Calculated properties

At the DFT (PBE) level, SnBi₂CrO₆ [R3, No. 146] shows a magnetic moment of 0.3 μB/atom.
According to MACE-MPA-0 (machine-learned potential), ZnAg₂Ni [P4/mmm, No. 123] has a formation energy of 0.0 eV/atom.
At the r2SCAN meta-GGA level, NiIr₂Fe [P6̄m2, No. 187] (at the lattice parameters of FeCo₂Ni) shows a calculated band gap of 0.0 eV.
At the r2SCAN meta-GGA level, Cd₃SeTe₂ [Imm2, No. 44] shows a volume of 33 Å³/atom.
At the r2SCAN+SOC level, sphalerite-type CdTe (-1% axial strain in the [111] direction) shows a volume of 35 Å³/atom. As measured, unstrained CdTe (F-43m) has a volume of 34.01 Å³/atom (diffraction).
According to SevenNet-l3i5 (machine-learned potential), delafossite InCuO₂ [R3̄m, No. 166] (under biaxial strain of -1.6% in the (112̄0) plane) has a lowest optical phonon at the zone centre (negative if imaginary) of 120.0 cm⁻¹.
At the r2SCAN meta-GGA level, zinc-blende GaSb [F-43m] shows a shear modulus (Hill average) of 31.86 GPa, a Young's modulus (Hill average) of 79.42 GPa, an elastic constant C11 of 83.52 GPa, an elastic constant C12 of 36.60 GPa and an elastic constant C44 of 39.10 GPa. Measurements on it find a shear modulus of 34.2 GPa (isotropic average of measured elastic constants), a Young's modulus of 76 GPa (cubic, 298 K), a C11 of 88.5 GPa (ZnS type, single crystal, adiabatic), a C12 of 40.3 GPa (cubic) and a C44 of 43.4 GPa.
According to DFT (PBE), TiZrSr₂O₆ [I4/m, No. 87] (under biaxial strain of +3% in the (110) plane) (remark: doubtful: the result may have an error that comes from the set-up or the analysis) has an electron effective mass of 0.84 m_e.
At the r2SCAN meta-GGA level, V₄TiZrSi₁₂ [P2, No. 3] shows a volume of 13 Å³/atom.
At the PET-OMat-S (machine-learned potential) level, Rb2AuInI6 [Fm-3m] shows a formation energy of -0.9 eV/atom.
According to LAK, HgMnTe2 [Pmmm] (remark: doubtful: it includes the strain energy of another functional's geometry) has a formation energy of 0.0 eV/atom.
At the DFT (PBEsol) level, MoCo₆Si₆ [P6/mmm, No. 191] shows a density of states within about 0.4 eV of the Fermi level of 0.631 states/eV per atom.